- monoclinic Sn3Si3GeC3 (space group Cm, no. 8): HSE06 volume 16.8 Å³ per atom
- BaMgO2 (space group P4/nmm), at 12 GPa: MACE-MPA-0 (machine-learned potential) volume 14.1 Å³ per atom
- orthorhombic K3TaS2Se2 (space group Fmm2, no. 42): r2SCAN calculated band gap 2.62 eV
- tetragonal calcium disulphide (space group I4/mcm, no. 140): GLLB-SC calculated band gap 2.31 eV
- rhombohedral indium(II) selenide (space group R-3m, no. 166): HSE06+D3 calculated smallest direct gap 1.157 eV [lab value: InSe (rhombohedral, R3m): smallest direct gap = 1.35 eV]
- BAl4Sb3As2 (space group R3m): PBEsol density of states within about 0.2 eV of the Fermi level 0.067 states/eV per atom
- Ga2AlP3 (space group I-4m2): GFN1-xTB (tight binding) volume 22.1 Å³ per atom
- monoclinic LiH3S2 (space group C2/m, no. 12): rVV10 bulk modulus 13 GPa
- tetragonal LaRh2Si2N (space group I4/mmm, no. 139): MS0 formation energy -1.14 eV per atom
- BC8 elemental silicon, (001)-plane biaxial strain: -1%: r2SCAN (remark: metallic, and in good metals electrons carry most of the heat; the lattice part leaves out scattering by electrons, so may be too high) lowest optical phonon at the zone centre (negative if imaginary) 173.4 cm⁻¹, mean lattice thermal conductivity at 300 K 32.00 W/(m K), mean lattice thermal conductivity at 300 K with a single isotope of each element 32.97 W/(m K) [lab value: unstrained Si (Ia-3): thermal conductivity = 20 W/(m K) (polycrystal, 300 K, measured total)]
- anti-K2NiF4-type Ca4Bi2O: r2SCAN lattice constant a 4.734 Å, lattice constant c 16.52 Å, density 5.331 g/cm³, mean distance to the nearest neighbour 2.711 Å [lab value: a = 4.719 Å]
- trigonal Si2TiS3Se3 (space group P3m1, no. 156): rVV10 elastic constant C33 39.74 GPa, elastic constant C44 10.11 GPa, Poisson's ratio (Hill average) 0.251